Computed values

Mo6PbS8 [R-3], +1.5% biaxial strain in the (0001) plane by PBEsol → volume 19 Å³ per atom [experimental value: unstrained Mo6PbS8 (R-3): volume 18.63 Å³/atom (diffraction)]
monoclinic In2AlGaMg2O8 [Pm], +3% strain applied along the [001] axis by PBE → strain-induced change in total energy 5.322 meV per atom, axial stress under uniaxial loading (tensile positive) 5.027 GPa
hexagonal B2NSb [P-6m2], using the B2NAs cell parameters by rev-vdW-DF2 → mean nearest-neighbor separation 1.765 Å, Sb-site bond length averaged over the 3 nearest neighbours 1.765 Å
4H-SiC [P63mc], under uniaxial strain of +3% in the [0001] direction, other dimensions fixed by r²SCAN → static dielectric constant κ 10 [experimental value: unstrained SiC (4H, P63mc): static permittivity 10.1 (298 K)]
trigonal SrMn2As2 (strontium manganese arsenide) [P-3m1], (0001) biaxial strain, ε = +1% by r²SCAN (remark: not the ground state) → net magnetic moment μ 1.4 μB per atom
CsTiSSe [Pmm2] by LDA → volume 31 Å³ per atom
AlB2-type ScB2 by LDA → computed bandgap energy 0.0 eV [experimental value: band gap 0 eV (a metal, no gap)]
cubic BaSrTi2O6 (barium strontium titanium oxide) [Fm-3m], (001) biaxial strain, ε∥ = +1.5%, ε⊥ = 0 by r²SCAN → electron effective mass 0.65 m0
rhombohedral Ti4CN3 [R-3m], (0001) biaxial strain, ε = +1.5% by PBEsol → volume 10 Å³ per atom
trigonal MgZn2Te3 (magnesium zinc telluride) [P3m1] by MACE-MPA-0 (machine-learned potential) → volume 31 Å³ per atom
tetragonal TaVSe5 (tantalum vanadium selenide) [I4mm], under 3 GPa by PBEsol → lattice constant a 6.568 Å, lattice constant c 10.94 Å, density ρ 4.411 g/cm^3, mean nearest-neighbor separation 2.288 Å, minimum first-shell coordination distance d_min of Ta 2.317 Å, maximum first-shell bond length around tantalum 2.423 Å
Cd3ZnSSe3 [Cm], +1% biaxial strain in the (001) plane by PBEsol → harmonic mean of the directional hole effective masses 0.208 m0, strain-induced change in total energy 0.938 meV per atom, avg. in-plane stress (+ = tension) 0.687 GPa
tetragonal Au2Cu2SnSb (gold copper tin antimonide) [I4mm] by PET-OMat-S (machine-learned potential) → enthalpy of formation -0.1 eV atom⁻¹
CoNiSi4 [P4/nmm] by r²SCAN (remark: doubtful: it includes the strain energy of another functional's geometry) → enthalpy of formation -0.4 eV atom⁻¹
trigonal Al4TeSe2S [P3m1], (0001) biaxial strain, ε = -1.5% by PBE+D3(BJ) → lattice constant a 3.714 Å, lattice constant c 16.44 Å, density ρ 3.598 g/cm^3, mean nearest-neighbor separation 2.458 Å, minimum first-shell coordination distance d_min of Te 2.592 Å, maximum first-shell bond length around tellurium 2.592 Å
triclinic CrBr2 (chromium bromide) [P-1] by HSE06 → net magnetic moment μ 0.0 μB per atom
BAs, sheet by PET-OMat-S+D3(BJ) (machine-learned potential) (remark: without LO-TO splitting) → ω_max(Γ) 817 1/cm
monoclinic Sc3In2Al3N8 (scandium indium aluminum nitride) [Cm] by SCAN (remark: doubtful) → electron effective mass 1.36 m0
tetragonal BaCaZr2O6 (barium calcium zirconium oxide) [P4/mmm] by WC → computed bandgap energy 3.2 eV
cubic S [Pm-3m] by MACE-MPA-0 (machine-learned potential) → single-crystal elastic constant C11 78.09 GPa, single-crystal elastic constant C12 108.0 GPa, single-crystal elastic constant C44 19.98 GPa
CdZnSe2 [P3m1], on the lattice of CdZnS2 by PBEsol+D3 → harmonic mean of the directional hole effective masses 0.303 m0
rhombohedral ScGa3O6 (scandium gallium oxide) [R3] by SevenNet-l3i5 (machine-learned potential) → enthalpy of formation -2.2 eV atom⁻¹
orthorhombic SnSiO4 [Cmmm], (001) biaxial strain, ε = -1% by SCAN → computed bandgap energy 3.1 eV
orthorhombic CdZnSSe [Pmc21], +1.2% strain applied along the [010] axis by PBEsol (remark: without LO-TO splitting) → ω_max(Γ) 281 1/cm
tetragonal Pb2SnNbO6 (lead tin niobium oxide) [P4/mmm], under 12 GPa by SevenNet-0 (machine-learned potential) → volume 13 Å³ per atom
In2PSb [P-4m2] by vdW-DF-cx → volume 31 Å³ per atom
monoclinic Mo-W compound Mo2W3 [C2/m] by PBEsol → Mo-site bond length averaged over the 14 nearest neighbours 2.904 Å
tetragonal Na4LiF5 (sodium lithium fluoride) [I4/mmm], (001) biaxial strain, ε = -2% by PET-MAD-S 1.6 (machine-learned potential) → volume 11 Å³ per atom
tetragonal Si2CGe [P-4m2], (001) biaxial strain, ε = +2% by PET-OMAD-S (machine-learned potential) (remark: without LO-TO splitting) → ω_max(Γ) 603 1/cm
rhombohedral Co-Ni-Cu compound Co3NiCu [R3m] by EAM (force field) → lowest optical phonon frequency at Γ (imaginary shown as negative) 75.31 1/cm
orthorhombic Li2PdO2 (lithium palladium oxide) [Immm], -1.5% strain applied along the [010] axis by GW (G₀W₀@PBEsol) → computed bandgap energy 2.9 eV
cubic Na2LiScF6 (sodium lithium scandium fluoride) [Fm-3m] by PBEsol → volume 12 Å³ per atom